First-principles data

Q: What does r2SCAN give for AlInN₂ [Pmc2₁]?
A: The electron effective mass along a is 0.21 mₑ, the conduction-band effective mass along c is 0.21 mₑ and the effective electron mass in the b direction is 0.22 mₑ.

Task: estimate the r2SCAN result for NbSbO₅ [C2/c].
Answer: electron effective mass at 17° from the c axis 0.61 mₑ, me* at 17° from the (100) plane normal 0.79 mₑ and effective electron mass in the b direction 0.96 mₑ

Q: What does r2SCAN give for Na₂RbPO₄ [I4̄2m]?
A: The electron effective mass in the ab plane is 0.47 mₑ and the conduction-band effective mass along c is 0.52 mₑ.

Q: What does r2SCAN give for DyRbO₂ [R3̄m]?
A: The electron effective mass in the ab plane is 0.56 mₑ and the conduction-band effective mass along c is 0.64 mₑ.

Task: estimate the r2SCAN result for CeOsP2 [R-3m].
Answer: electron effective mass in the ab plane 2.5 mₑ and conduction-band effective mass along c 2.7 mₑ

Task: estimate the r2SCAN result for chalcopyrite InGaP2 [I-42d].
Answer: electron effective mass in the ab plane 0.11 mₑ and conduction-band effective mass along c 0.11 mₑ
When InGaP2 (alloy, F-43m) is measured, the electron mass is 0.092 m_e (film, optically detected cyclotron resonance).

Task: estimate the r2SCAN result for BiYCaSrO₆ [P1̄].
Answer: electron effective mass me* at 2° to [011] 0.66 mₑ, electron effective mass me* at 22° to [111̄] 0.67 mₑ and electron effective mass me* at 16° from a 0.89 mₑ

Q: What does r2SCAN give for Ba2Ge5N8 [Pmn21]?
A: The conduction-band effective mass along c is 0.26 mₑ, the electron effective mass along a is 0.27 mₑ and the effective electron mass in the b direction is 0.39 mₑ.